DFT results

chalcopyrite Ga2AsP in I-42d was studied in r²SCAN, where its theoretical smallest direct gap equals 1.64 eV. In experiments on GaP0.5As0.5 (alloy, F-43m), the smallest direct gap is 2.04 eV (polycrystal, 1e+17 carriers per cm³, 300 K, electroreflectance). K$_{2}$LaTh$_{5}$O$_{11}$N in P2$_{1}$/m was studied in HSE06, where its theoretical band-gap energy equals 4.1 eV. Within r²SCAN+U, Ca6CoFe(SeO3)8 in I-4 is found to have a K$_{0}$ of 51 GPa. Within r²SCAN, AgZn6AlTe2S6 in Cm is found to have a (∂E$_{g}$/∂T)_V at T ≈ 300 K (fixed cell, r²SCAN phonons) of -0.387 meV/K. Within r²SCAN+rVV10, Cs2C14Te3 in P-1 is found to have a ΔH$_{f}$ of -0.2 eV atom⁻¹. GeS in I4$_{1}$/acd was studied in r²SCAN+rVV10, where its ΔH$_{f}$ equals -0.2 eV atom⁻¹. As measured, GeS (Pnma) has a formation enthalpy of -69 kJ/mol (298 K). A (001) slab of ordered Ba$_{0.5}$Sr$_{0.5}$PdBN in P4/nmm was studied in r²SCAN, where its γ$_{surf}$ equals 0.3 J/m². Hf$_{15}$N$_{16}$ in R$\bar{3}$m was studied in r²SCAN+rVV10, where its ΔH$_{f}$ equals -1.9 eV atom⁻¹. Within r²SCAN+U, K$_{16}$CoMo$_{7}$O$_{32}$ in Pm is found to have a volumetric mass density of 3.09 g/cm3 and a formation energy ΔE$_{cp}$ relative to the most competing phases of 26 meV/atom. The V$_\text{Cu}^{×}$ defect in TlCu$_{4}$S$_{3}$ in P4/mmm (Cu-rich chemical potentials) was studied in r²SCAN, where its formation energy equals 0.2 eV. Within r²SCAN+rVV10, a (211) slab of Ac$_{3}$TlO in Pm$\bar{3}$m is found to have a γ$_{surf}$ of 0.9 J/m². Al$_{2}$Te$_{3}$ in Cc was studied in HSE06, where its magnetic moment per atom equals 0.0 μB per atom. Within r²SCAN, ordered MgSe$_{0.5}$S$_{0.5}$ in I$\bar{4}$2d is found to have a ΔH$_{f}$ of -1.6 eV atom⁻¹. YFeB$_{4}$ in Pbam was studied in r²SCAN, where its mean atomic volume equals 10 Å³ per atom. CeSi in Pnma was studied in r²SCAN, where its mean atomic volume equals 24 Å³ per atom. Measurements on CeSi (Pnma) find a volume of 24.42 Å³/atom (diffraction). GaAlGeSiSe2 in R-3m was studied in HSE06, where its theoretical band-gap energy equals 0.9 eV.